## Ga5As4Sb in Cm, (010) surface, 8.2 Å film
HSE06@PBE results
calculated smallest direct gap: 1.753 eV

## Sc2Se2Te in R-3m, 2D sheet, 1 layer
DFT-HSE06 results
calculated smallest direct gap: 2.347 eV

## Bi2Te2Se in R3m
DFT-r2SCAN results
calculated smallest direct gap: 0.589 eV
lab value: Bi2Te2Se (kawazulite, rhombohedral tetradymite-type, R-3m): band gap 0.3 eV (single crystal, 295 K, infrared reflectance with Kramers-Kronig analysis)

## Sb2S3 in P-3m1, 2D sheet, 1 layer
rev-vdW-DF2 results
calculated smallest direct gap: 1.040 eV
lab value: bulk Sb2S3 (Pnma): smallest direct gap 1.72 eV (single crystal, optical absorption)

## Ta2O5 in Cmmm, (010) surface, 19.7 Å film
RPBE results
calculated smallest direct gap: 1.865 eV
lab value: bulk Ta2O5 (Amm2): band gap 4.0 eV (powder, diffuse reflectance)

## ordered Sn0.25Si0.75C in P3m1, (11-20) surface, 8.0 Å film
HSE06@PBE results
calculated smallest direct gap: 1.114 eV

## MgLiBi in F-43m, (110) surface, 4.6 Å film
BLYP results
remark: doubtful: the cells may differ in a second way, such as a distortion that only some of them made, so their differences needn't come from the stated change
calculated smallest direct gap: 1.344 eV
lab value: bulk MgLiBi (antifluorite type, F-43m): band gap 0.4 eV

## hexagonal La2O3 in P-3m1
HSE06@PBE results
calculated smallest direct gap: 5.903 eV
lab value: La2O3 (C-form, Ia-3): optical gap 5.6 eV (film, onset of strong absorption, UV absorption edge)

## LiI, slab model of the (110) surface, about 10 Å thick, with Ag for the outermost Li
r2SCAN+D3(BJ) results
calculated smallest direct gap: 2.271 eV

## ordered Sn0.5Si0.5O2 in Cmmm
HSE06@PBE results
calculated smallest direct gap: 4.031 eV

## Bi2Te3 in R-3m
DFT-HSE06 results
calculated smallest direct gap: 0.552 eV
lab value: smallest direct gap 0.18 eV

## wurtzite ZnO in P6_3mc, (10-10) surface, 11.4 Å film
DFT-HSE06 results
calculated smallest direct gap: 2.445 eV
lab value: bulk ZnO (hexagonal, P63mc): band gap 3.3 eV